Compound	Symmetry	System	lab value	Method	Remark	Result
HfVS₄	P6̄m2, #187	biaxially strained by +0.8% in the (0001) plane	-	PBE+D3(BJ)	-	net magnetization 0.13 Bohr magnetons per atom
MgBeZn₂S₄	R3m, #160	uniaxial [11̄00] strain of +1.2%	-	PBEsol	-	hole effective mass mh* harmonically averaged over directions 0.515 m0
CTiO4	Cmmm	-	-	PBEsol	doubtful; without LO-TO splitting	ω_max(Γ) 871 cm-1
SiC	P3m1	+3% biaxial strain in the (10-10) plane	SiC (6H, P63mc): hole mass 1 m_e (p-type, Hall measurements)	PBE+D3(BJ)	-	hole effective mass mh* harmonically averaged over directions 0.573 m0
V2GaO4	Fd-3m	-	-	SevenNet-l3i5 (machine-learned potential)	-	volume 11.0 Å^3/atom
alpha-Cr₂O₃	-	biaxially strained by +1% in the (101̄0) plane	unstrained Cr2O3 (R-3c): volume 9.62 Å³/atom (diffraction)	rigid-ion Morse (force field)	-	volume 9.9 Å^3/atom
wurtzite AlN	-	uniaxial [112̄0] strain of -4.5%	-	MEAM (force field)	-	E(ε) − E(0) 15.34 meV atom⁻¹; uniaxial stress σ (positive in tension) -11.21 GPa
ordered CsZnCl₁.₅Br₁.₅	P6̄m2, #187	biaxially strained by -1.2% in the (101̄0) plane	-	PBE	-	volume 31.4 Å^3/atom
AgAuCu₂Sn₄	P3m1, #156	-	-	LDA	-	theoretical bandgap 0.00 eV
MgPbO₂	P4/nmm, #129	ε = +1.6% along [001], all other strain components zero	-	LDA	-	theoretical smallest direct gap 1.690 eV
Se	C2/m, #12	-	-	r2SCAN	doubtful: the k-mesh, or the interpolation on it, may be too coarse	DOS near EF (about ±0.2 eV) 0.115 states/eV per atom; average Fermi velocity 5.897 10⁵ m/s
ordered PbHf₀.₅Ti₀.₅O₃	R3m, #160	-	-	r2SCAN	-	theoretical smallest direct gap 3.122 eV
Li₃BiO₄	Pmn2₁, #31	-	-	PET-MAD-S 1.6 (machine-learned potential)	without LO-TO splitting	ω_max(Γ) 644 cm-1
FePtNi₂	Pmmm, #47	biaxially strained by +1.6% in the (001) plane	-	MACE-MPA-0 (machine-learned potential)	-	E(ε) − E(0) 6.768 meV atom⁻¹; ⟨σ∥⟩ (tension positive) 5.373 GPa
Lu₂ScAlO₆	I4/m, #87	-	-	PBE	-	electron effective mass 0.92 m0
W3MoS6Te2	Pm	-	-	optB88-vdW	-	hole effective mass mh* harmonically averaged over directions 0.890 m0
Co₃Pd	C2/m, #12	-	-	MACE-MPA-0 (machine-learned potential)	without LO-TO splitting	ω_max(Γ) 232 cm-1
W₃HfSe₅Te₃	Pm, #6	-	-	PBE+D3(BJ)	-	ρ_calc 9.365 g/cm³; average nearest-neighbor distance ⟨dNN⟩ 2.603 Å; a-axis length 5.989 Å; cell length b 3.434 Å; length of lattice vector c 13.00 Å; lattice angle β of the conventional cell 90.37 deg
VWN₂	Imm2, #44	-	-	r2SCAN	-	a-axis length 2.818 Å; cell length b 5.503 Å; length of lattice vector c 4.862 Å; ρ_calc 11.58 g/cm³; average nearest-neighbor distance ⟨dNN⟩ 2.118 Å; shortest N–neighbor distance in the first coordination shell 2.116 Å
In₂AlN₃	P3m1, #156	biaxially strained by +1% in the (101̄0) plane	-	HSE06@PBE	-	theoretical smallest direct gap 1.026 eV
Mn₂V₂Ta₂O₉	P3̄c1, #165	-	-	PBE+U	-	volume 11.9 Å^3/atom
BaPbZr₂O₆	P4/mmm, #123	-	-	PBEsol	-	theoretical bandgap 3.40 eV
MoTe₂	P2₁/m, #11	biaxially strained by -0.8% in the (001) plane	MoTe2 (1T' monoclinic, P21/m): a = 6.328, b = 3.475, c = 13.861 Å (single crystal, synchrotron XRD, on the paper's own axes); unstrained MoTe2 (β, monoclinic, P21/m): density 7.67 g/cm³	PBE+D3(BJ)	-	a-axis length 6.284 Å; cell length b 3.442 Å; length of lattice vector c 13.38 Å; ρ_calc 8.075 g/cm³; average nearest-neighbor distance ⟨dNN⟩ 2.727 Å; shortest Te–neighbor distance in the first coordination shell 2.700 Å
Sr₂CaMoO₆	Fm3̄m, #225	-	Sr2CaMoO6 (P21/c): volume 13.79 Å³/atom (diffraction)	SCAN	-	volume 14.0 Å^3/atom